Calculated properties

LiMgFeO3 (C2), Sn substituting for Fe, 1 in 8; DFT (r2SCAN); cell parameter a 5.067 Å; lattice parameter b 8.986 Å; cell parameter along the c axis 2.985 Å; average bond length at the dopant site (6 nearest neighbors) 2.064 Å; ΔV_atom/V_atom 1.750 %
monoclinic Ni₆PtCo₂ (C2/m); DFT (PBEsol); cell parameter a 7.909 Å; lattice parameter b 3.512 Å; cell parameter along the c axis 7.506 Å; crystallographic density D_x 11.18 g/cc; mean distance to the closest neighbouring atom 2.437 Å; interaxial angle β in the conventional cell 108.6 °
tetragonal Cu₄CsS₃ (P4/mmm); DFT (r2SCAN); cell parameter a 3.943 Å; cell parameter along the c axis 9.709 Å [lab value: a = 3.975, c = 9.689 Å (X-ray diffraction)]
B-V2O5 (C2/c), Co substituting for V, 1 in 8; hybrid DFT (HSE06); cell parameter a 11.74 Å; lattice parameter b 4.676 Å; cell parameter along the c axis 5.334 Å; average bond length at the dopant site (3 nearest neighbors) 1.796 Å; ΔV_atom/V_atom -0.867 %
monoclinic Pd₅Te (C2/m); DFT (r2SCAN); cell parameter a 5.723 Å; lattice parameter b 7.935 Å; cell parameter along the c axis 8.637 Å; crystallographic density D_x 11.25 g/cc; mean distance to the closest neighbouring atom 2.619 Å; interaxial angle β in the conventional cell 96.70 °
rhombohedral SnTlBr₃ (R3c); DFT (PBEsol); cell parameter a 7.928 Å; cell parameter along the c axis 19.88 Å
orthorhombic Cu₂MgSiS₄ (Pmn2₁), tellurium atom occupying a sulfur lattice site (site 2 of 3), 1 in 16; hybrid DFT (HSE06); cell parameter a 7.637 Å; lattice parameter b 6.494 Å; cell parameter along the c axis 6.272 Å; average bond length at the dopant site (4 nearest neighbors) 2.564 Å; ΔV_atom/V_atom 2.470 %
hexagonal PtZrSi (P6₃mc), iron atom occupying a platinum lattice site, 1 in 12; DFT (r2SCAN); cell parameter a 4.184 Å; cell parameter along the c axis 6.737 Å; average bond length at the dopant site (7 nearest neighbors) 2.494 Å; ΔV_atom/V_atom -0.994 %
GeNO2 (Pm), Ga substituting for Ge (site 2 of 2), 1 in 8; rVV10; cell parameter a 4.976 Å; lattice parameter b 3.021 Å; cell parameter along the c axis 8.093 Å; average bond length at the dopant site (4 nearest neighbors) 1.881 Å; ΔV_atom/V_atom 0.571 %
Sc3IrGa3 (C2/m); DFT (r2SCAN); cell parameter a 10.14 Å; lattice parameter b 3.995 Å; cell parameter along the c axis 13.69 Å
tetragonal Cr₂AgScO₈ (I4̄m2); hybrid DFT (HSE06); cell parameter a 7.042 Å; cell parameter along the c axis 6.058 Å; crystallographic density D_x 4.254 g/cc; mean distance to the closest neighbouring atom 1.744 Å; average distance from Cr to its 4 nearest neighbors 1.636 Å
TaSn2 (P3112), Bi substituting for Sn, 1 in 18; DFT (r2SCAN); cell parameter a 5.391 Å; cell parameter along the c axis 7.421 Å; average bond length at the dopant site (10 nearest neighbors) 3.074 Å; ΔV_atom/V_atom 0.960 %
monoclinic ThLi₂Rb₂O₄ (C2/m); DFT (r2SCAN); cell parameter a 12.78 Å; lattice parameter b 3.624 Å; cell parameter along the c axis 6.735 Å
tetragonal ZnY₄Se₃ (I4/mmm), chlorine atom occupying a selenium lattice site (site 1 of 2), 1 in 12; DFT (r2SCAN); cell parameter a 5.783 Å; cell parameter along the c axis 11.57 Å; average bond length at the dopant site (6 nearest neighbors) 2.950 Å; ΔV_atom/V_atom -0.303 %
WC-type MoN (P6̄m2), antimony atom occupying a molybdenum lattice site, 25% Sb; DFT (r2SCAN); cell parameter a 2.947 Å; cell parameter along the c axis 2.953 Å; average bond length at the dopant site (6 nearest neighbors) 2.352 Å; ΔV_atom/V_atom 11.31 %
A15 Mo3Pt (Pm-3n), Cu substituting for Pt, 1 in 8; DFT (r2SCAN); cell parameter a 4.973 Å; average bond length at the dopant site (12 nearest neighbors) 2.735 Å; ΔV_atom/V_atom -0.685 %
rhombohedral AuCa₂O₂Br (R3̄m); DFT (r2SCAN); cell parameter a 3.797 Å; cell parameter along the c axis 28.59 Å
monoclinic Co₃Cs₂S₄ (C2/m); hybrid DFT (HSE06); cell parameter a 12.86 Å; lattice parameter b 14.05 Å; cell parameter along the c axis 5.830 Å
orthorhombic Ir₃MgSr₂Sb₄ (C222), iron atom occupying an iridium lattice site (4-fold site), 1 in 9; DFT (r2SCAN); cell parameter a 6.517 Å; lattice parameter b 6.513 Å; cell parameter along the c axis 11.02 Å; average bond length at the dopant site (4 nearest neighbors) 2.843 Å; ΔV_atom/V_atom 1.105 %
orthorhombic CuY₂Te (Cmcm); DFT (r2SCAN); cell parameter a 4.096 Å; lattice parameter b 22.77 Å; cell parameter along the c axis 4.382 Å; crystallographic density D_x 5.996 g/cc; mean distance to the closest neighbouring atom 2.898 Å; minimum distance between any two atoms 2.662 Å
C15 TiCo2 (Fd-3m), Rh substituting for Ti, 1 in 8; DFT (r2SCAN); cell parameter a 6.565 Å; average bond length at the dopant site (16 nearest neighbors) 2.732 Å; ΔV_atom/V_atom -0.604 %
orthorhombic Ag₃AsS₄ (Pmn2₁); DFT (r2SCAN); cell parameter a 7.815 Å; lattice parameter b 6.972 Å; cell parameter along the c axis 6.619 Å [lab value: a = 7.801, b = 6.973, c = 6.567 Å (diffraction, on the paper's own axes)]
UO₂F₂, sulfur atom occupying a fluorine lattice site in a sheet, 1 in 14; DFT (PBEsol); cell parameter a 4.217 Å; distance between the outermost atomic planes 3.834 Å; average bond length at the dopant site (6 nearest neighbors) 2.730 Å; relative change in area per atom 1.267 %
CuRbF₃, (100) thin film, about 12 Å thick; DFT (PBEsol); cell parameter a 5.888 Å; lattice parameter b 7.943 Å; mean distance to the closest neighbouring atom 2.063 Å; distance between the outermost atomic planes 11.30 Å